First-principles data

1. rhombohedral In(OH)3 in R-3, #148, r2SCAN-optimized structure: G0W0 from HSE06 calculated band gap 6.13 eV [experiment: In(OH)3 (Im-3): band gap = 5.15 eV]
2. cubic Bi4Si3O12 in I-43d, #220: LDA calculated direct band gap 4.07 eV [experiment: optical gap = 4.35 eV (single crystal, transmission cut-off wavelength)]
3. cubic Laves phase ZrCr2: revPBE compression modulus 173 GPa [experiment: bulk modulus = 162 GPa (C15)]
4. orthorhombic Sb2Se3 in Pnma, #62: optB86b-vdW calculated direct band gap 0.81 eV [experiment: smallest direct gap = 1.22 eV]